* NbW₂B₆ in R3̄m: PET-MAD-S 1.6 (machine-learned potential) Voigt–Reuss–Hill shear modulus 136.7 GPa, aggregate Young's modulus Y (VRH) 341.0 GPa, highest phonon frequency at q = 0 for the cell used in the calculation 878.8 cm-1, ν (Hill average) 0.248, polycrystalline P-wave velocity 6.130 km s⁻¹, transverse wave speed c_T in a polycrystalline solid 3.550 km s⁻¹
* RuIr₅ in Cmmm, biaxially strained by +2% in the (001) plane: MS1 N(E) within ~0.2 eV of E_F 0.872 states/eV per atom
* Cd3SSe2 in I-4m2: PBEsol+D3(BJ) calculated lowest direct bandgap 0.671 eV
* BaHfBi₂O₈ in C2/m: r²SCAN enthalpy of formation -1.86 eV/atom
* wurtzite GaP in P6₃mc: GGA-PBEsol calculated lowest direct bandgap 1.299 eV; vs expt.: GaP (P63mc): band gap 2.19 eV (nanostructure, film, 10 K, photoluminescence excitation)
* Y4InAl in P-6m2: HSE12 incompressibility 58 GPa
* cubic CeO₂, biaxially strained by +1% in the (001) plane: PET-OMat-S+D3(BJ) (machine-learned potential) directionally averaged lattice thermal conductivity κ_L at 300 K 11.89 W/m·K, κ_ph(300 K) perpendicular to the c axis 11.42 W/m·K, c-axis component of the lattice thermal conductivity tensor at 300 K 12.84 W/m·K, isotropic average of the lattice thermal conductivity tensor at 300 K in the absence of isotopic disorder 11.91 W/m·K; vs expt.: unstrained CeO2 (Fm-3m): thermal conductivity 11.7 W/(m K) (320 K), thermal conductivity 12 W/(m K) (ceramic, 300 K), thermal conductivity 14.1 W/(m K) (polycrystal, 95% dense, 295 K)
* Ga₃In₂P₄Sb in Imm2: HSE12s V/N 24.0 Å³/atom
* Sc₂WN₄ in Fddd: r²SCAN theoretical density 6.047 g/cm3, mean NN distance 1.935 angstrom, unit-cell edge length a 6.265 angstrom, b 10.01 angstrom, cell parameter along the c axis 11.55 angstrom, Sc-site bond length averaged over the 6 nearest neighbours 2.283 angstrom
* CuHg₂AlSe₄ in I4̄2m: HSE calculated E_gap 0.90 eV
* Pb₂HfTiO₆ in Imm2, at 8 GPa: GGA-PBEsol calculated E_gap 1.38 eV
* BeCdZn₂Te₄ in Cm: DFT-LDA calculated E_gap 1.18 eV
* PbRhF₆ in R3̄: GGA-PBEsol incompressibility 13 GPa
* Na₂AcYS₄ in P2/m: LDA+SOC (remark: doubtful) CBM effective mass 0.57 m_0
* KBC in P63/mmc: SevenNet-l3i5 (machine-learned potential) V/N 11.7 Å³/atom
* ordered Mg₀.₂₅Zn₀.₇₅O in I4̄2m, uniaxial [100] strain of -0.5%: GGA-PBEsol total energy per atom referenced to zero strain 0.075 meV/atom, σ_uniaxial (tensile > 0) -0.266 GPa